Computed values

Sn<sub>5</sub>GeAs<sub>6</sub> (#8) / PET-MAD-S 1.6+D3(BJ) (machine-learned potential) / formation energy -0.1 eV/atom
CdZn3O4 (P3m1) / HISS+SOC / theoretical band gap 2.5 eV [experiment: CdZn3O4 (alloy, P63mc): band gap = 2.46 eV (film, near-band-edge luminescence)]
MnCo<sub>2</sub>Ge (#225), -4.5% equibiaxial strain in (001) / HSE06 / theoretical band gap 0.0 eV [experiment: unstrained MnCo2Ge (L21 Heusler, Fm-3m): band gap = 0 eV (metallic, no gap)]
Mg3HfZr5N3 (Cm) / HISS / theoretical band gap 0.0 eV
Ca<sub>2</sub>CoPt<sub>3</sub> (#166) / PBEsol (remark: not the ground state) / formation energy -0.7 eV/atom
SrCa3Cu (Pm-3m), on the lattice of SrCa3Pt / PBEsol / resistivity at 300 K 18 μΩ cm
Ca<sub>2</sub>La<sub>2</sub>CuAgP<sub>4</sub> (#8) / PBEsol / lowest optical phonon at the zone centre (negative if imaginary) 72.08 cm⁻¹
IrGeSe<sub>4</sub> (#2) / rVV10 / volume 23 Å³/atom